Computed values

## wolframite-type TaScO$_4$ in P2/c, monoclinic
r2SCANh results
theoretical direct band gap: 5.59 eV
density: 6.93 g cm⁻³
decomposition energy ΔE$_d$ (compound minus competing phases): -76 meV atom⁻¹

## Sb$_2$TeSe$_2$ in R3m, rhombohedral
HSE results
theoretical direct band gap: 0.64 eV

## La5O2NS4 in C2/m
HSE results
theoretical direct band gap: 2.78 eV
density: 5.46 g cm⁻³
decomposition energy ΔE$_d$ (compound minus competing phases): 5 meV atom⁻¹

## defect chalcopyrite Ga$_2$ZnSe$_4$
HSE results
theoretical direct band gap: 2.52 eV
theoretical band gap with SOC: 2.37 eV
experimental value: band gap 2.2 eV (defect chalcopyrite, 298 K, approximate)

## SiP in P63/mmc
HSE results
theoretical direct band gap: 2.50 eV
experimental value: SiP (Cmc21): band gap 1.71 eV

## VTa$_2$O$_6$ in P4$_2$/mnm, tetragonal
HSE results
theoretical direct band gap: 1.63 eV
density: 8.11 g cm⁻³
decomposition energy ΔE$_d$ (compound minus competing phases): -45 meV atom⁻¹

## Ti$_2$MnZnO$_6$ in R3, rhombohedral
HSE results
theoretical direct band gap: 3.58 eV
density: 4.90 g cm⁻³
decomposition energy ΔE$_d$ (compound minus competing phases): 16 meV atom⁻¹

## ScF$_3$ in Pm-3m, cubic
HSE results
theoretical direct band gap: 9.34 eV

## InTeSe in P21/c
HSE results
theoretical direct band gap: 1.52 eV

## chalcopyrite SnBeP$_2$
r²SCAN results
theoretical direct band gap: 1.38 eV

## dimorphite (As$_4$S$_3$)
HSE results
theoretical direct band gap: 2.86 eV

## Sr3FeO6 in P21/c
HSE results
theoretical direct band gap: 0.56 eV

## CaHBr in P4/nmm
HSE results
theoretical direct band gap: 5.19 eV

## Ba2MgP2 in Cmc21
HSE results
theoretical direct band gap: 1.81 eV

## CaFe2O4-type Y$_2$SrO$_4$
HSEsol results
theoretical direct band gap: 5.24 eV
density: 5.51 g cm⁻³
decomposition energy ΔE$_d$ (compound minus competing phases): -7 meV atom⁻¹
experimental value: band gap 6.1 eV (vacuum-ultraviolet reflectance), density 5.28 g/cm³ (polycrystal, 298 K, 98.8% dense, geometric measurement)

## Al$_2$BeSiN$_4$ in I-42m, tetragonal
HSE results
theoretical direct band gap: 4.69 eV
density: 3.26 g cm⁻³
decomposition energy ΔE$_d$ (compound minus competing phases): 53 meV atom⁻¹